r²SCAN+rVV10 predicts that Hg2SiTe4 [I-42m] has a formation enthalpy of -0.13 eV atom⁻¹. r²SCAN+U gives strontium silver cobalt fluoride (SrAgCoF6) [P4_2nm] an average QTAIM atomic volume of Ag of 20.3 Å^3, an average QTAIM atomic volume of Sr of 17.6 Å^3, an average QTAIM atomic volume of Co of 7.3 Å^3 and an average QTAIM atomic volume of F of 15.7 Å^3. r²SCAN+U+rVV10 predicts that Mn4SiO4(TeO3)Br2 [P2_1/m] has a density of states effective mass of holes of 11 m_0, a Nv at 300 K of 9e+20 cm^-3 and a valence-band separation Ev1 − Ev2 within the VBM spin channel of 0.00 eV. r²SCAN gives molybdenum chromium phosphide (MoCrP2) [Imm2] a Mo 4d PDOS at EF (states/eV/Mo atom) of 0.71, a Cr 3d PDOS at EF (states/eV/Cr atom) of 0.58 and a P 3p PDOS at EF (states/eV/P atom) of 0.083. r²SCAN+rVV10 predicts that C6H6CdINO3 [P-1] has a modulus of elasticity in shear of 6.8 GPa, a Young's modulus of 17.9 GPa, a Poisson's ratio of 0.33, a volumetric mass density of 2.78 g/cm^3, an inverse volume compressibility of 14.6 GPa and a universal elastic anisotropy index of 4.7. r²SCAN+rVV10 gives cesium thallium zinc bromide (CsTlZnBr4) [P2_1/m] an average QTAIM atomic volume of Cs of 39.0 Å^3, an average QTAIM atomic volume of Tl of 31.2 Å^3, an average QTAIM atomic volume of Zn of 13.0 Å^3 and an average QTAIM atomic volume of Br of 38.4 Å^3. r²SCAN+U gives iron monouranate [Pca2_1] an atomic volume of 12.8 Å³/atom. Experiment gives FeUO4 (Pbcn) a volume of 12.42 Å³/atom (diffraction). r²SCAN+rVV10 gives intermetallic CaIrSn [P4/nmm] an electric field gradient (EFG) Vzz at calcium nuclei of -0.80 ×10²¹ V/m², a (Vxx − Vyy)/Vzz at the Ca site of 0.00, a magnitude of CQ(Ca) of 0.793 MHz, a frequency of the uppermost Ca NQR line of 0.170 MHz, an electric field gradient (EFG) Vzz at tin nuclei of -4.05 ×10²¹ V/m² and a (Vxx − Vyy)/Vzz at the Sn site of 0.00.